crystal & symmetry & case & functional & result & experiment \\
\hline
Ce2Pd2Pb & P4/mbm, tetragonal & - & r2SCAN & lattice constant a 7.904 Å; lattice constant c 3.741 Å; density 9.953 g/cm³; mean distance to the nearest neighbour 2.907 Å; shortest distance between two atoms 2.807 Å & a = 7.911, c = 3.867 Å (diffraction) \\
Y2RhGa3 & - & slab model of the (10-10) surface, about 14 Å thick (on the ordered crystal's own axes) & PBEsol & lattice constant a 5.447 Å; lattice constant b 8.512 Å; mean distance to the nearest neighbour 2.749 Å; height between the outermost atoms 12.78 Å & - \\